Computed values

Compound	Space group	Case	Method	Remark	Result	measured
Ca₂Ga₂SiO₆(OH)₂	I4̄2m	-	r2SCAN meta-GGA	-	E_form -2.5 eV/atom	-
Hf₂Si (dihafnium silicide)	I4/mcm	(211) surface	r²SCAN+rVV10	-	work function 4.2 eV	-
Rb₂CuBr₅ (112)	I4mm	-	r²SCAN+rVV10	may be polar	surface energy γ 0.2 J/m²	-
Zr5Al3N	P63/mcm	-	r2SCAN meta-GGA	-	average volume per atom 18 Å³/atom	-
HfTe₄	P4/mcc	-	r2SCAN meta-GGA	-	magnetic moment per atom 0.0 Bohr magnetons per atom	-
Y₃As₂Te	P3̄m1	-	the Boltzmann equation for a metal (on r²SCAN's electron-phonon coupling, with PBEsol's spin-orbit correction)	-	r2SCAN electron mean free path at 300 K, including any spin-orbit correction 15.1 nm; electron-phonon resistivity ρ_e-ph at T = 300 K 20.23 micro-ohm cm; r2SCAN resistivity of a square wire of width 8 nm at 300 K, including any spin-orbit correction 42.2 micro-ohm cm; τ_Drude (300 K, r2SCAN, SOC-corrected where applicable) 20.8 fs; resistivity anisotropy ρ_max/ρ_min (r2SCAN, with any spin-orbit correction) 2.98; electrical resistivity due to phonon scattering at 300 K in the direction of highest conductivity (r²SCAN plus any spin-orbit coupling correction) 15.75 micro-ohm cm	-
RbSc3Se4	P63/mmc	-	r2SCAN meta-GGA	-	r2SCAN resistivity of a square wire of width 8 nm at 300 K, including any spin-orbit correction 116.9 micro-ohm cm; τ_Drude (300 K, r2SCAN, SOC-corrected where applicable) 4.9 fs; phonon-limited resistivity at 77 K from the Ziman formula (r2SCAN, including any spin-orbit correction) 25.12 micro-ohm cm; ω_p (r2SCAN + SOC correction, if any) 2.66 eV; temperature coefficient of the phonon-limited resistivity at 300 K (r2SCAN, with any spin-orbit correction) 0.353 % per K; ratio of the largest to the smallest principal resistivity 6.96	-
BiSbTeSe₂	R3m	-	r²SCAN+rVV10	-	static k value 113	BiSbTeSe2 (alloy, R-3m): static permittivity 200 (in the basal plane, Drude-Lorentz fit of far-infrared reflectivity)